{"formula": "LaYPS", "sg": "No. 160", "case": "neutral vacant Y site, 52-atom cell", "xc": "OFR2", "D(E) averaged from about 0.4 eV below to about 0.4 eV above EF [states/eV per atom]": 0.315}
{"formula": "K2CuVSe4(100) surface", "sg": "No. 70", "case": "6.9 Å film", "xc": "DFT-HSE06", "remark": "doubtful: the run may have ended in a false, metastable or unconverged electronic or spin state", "E_vac − E_CBM [eV]": 4.16}
{"formula": "ScIrSn", "sg": "No. 189", "xc": "vdW-DF-cx", "D(E) averaged from about 0.2 eV below to about 0.2 eV above EF [states/eV per atom]": 0.549}
{"formula": "Zr6Al2P", "sg": "No. 189", "xc": "HISS", "cell volume per atom [Å³/atom]": 20.3}
{"formula": "Ag2Se", "sg": "Pnma", "case": "(010) surface, 9.6 Å film", "xc": "DFT-HSE06", "calculated Eg (direct) [eV]": 1.576, "lab value": "bulk Ag2Se (orthorhombic, P212121): band gap = 0.15 eV"}
{"formula": "BaAu3Ga2", "sg": "No. 191", "case": "neutral vacant Ba site, 36-atom cell", "xc": "DFT-PBEsol", "D(E) averaged from about 0.4 eV below to about 0.4 eV above EF [states/eV per atom]": 0.416}
{"formula": "BaAg3In", "case": "(100) film, about 8 Å thick", "xc": "DFT-HSE06", "calculated energy gap [eV]": 0.00}
{"formula": "NiPt3Si8", "sg": "Pm-3m", "xc": "MACE-MPA-0 (machine-learned potential)", "cell volume per atom [Å³/atom]": 15.7}
{"formula": "ScTi2Ir9", "sg": "No. 123", "case": "neutral Ti-on-Sc antisite, 48-atom cell", "xc": "DFT-r2SCAN", "D(E) averaged from about 0.4 eV below to about 0.4 eV above EF [states/eV per atom]": 0.791}
{"formula": "AuOCl", "sg": "No. 148", "xc": "r2SCANh", "calculated widest gap in the density of states around EF [eV]": 2.009, "calculated energy separation between the highest filled and lowest empty states [eV]": 2.009}
{"formula": "La2S3", "sg": "No. 167", "xc": "DFT-r2SCAN", "cell volume per atom [Å³/atom]": 29.7, "lab value": "La2S3 (Pnma): volume = 25.78 Å³/atom (diffraction)"}
{"formula": "MgAu3Cu", "sg": "C2/c", "case": "neutral Cu-on-Mg antisite, 30-atom cell, from the pure elements", "xc": "r2SCAN+SOC", "remark": "doubtful: it includes the strain energy of another functional's geometry", "E_f [eV]": 1.27}
{"formula": "ZrV9Mo2Si4", "sg": "No. 1", "case": "far pair", "xc": "DFT-r2SCAN", "remark": "doubtful: the cells may differ in a second way, such as a distortion that only some of them made, so their differences needn't come from the stated change", "E(pair) − E(isolated defects) [eV]": -0.516}
{"formula": "Co3CuAl2", "sg": "P4mm", "xc": "DFT-PBEsol", "frequency of the lowest Γ-point optical mode (negative values denote imaginary frequencies) [1/cm]": 140.2}
{"formula": "In5NAs3Sb", "sg": "No. 8", "xc": "DFT-HSE06", "D(E) averaged from about 0.4 eV below to about 0.4 eV above EF [states/eV per atom]": 0.062}
{"formula": "Zn2SiF8", "sg": "No. 12", "case": "substitutional S on the F site (2-fold site), 1 in 24", "xc": "TM", "remark": "doubtful: it includes the strain energy of another functional's geometry", "ΔE_sub [eV]": 5.82}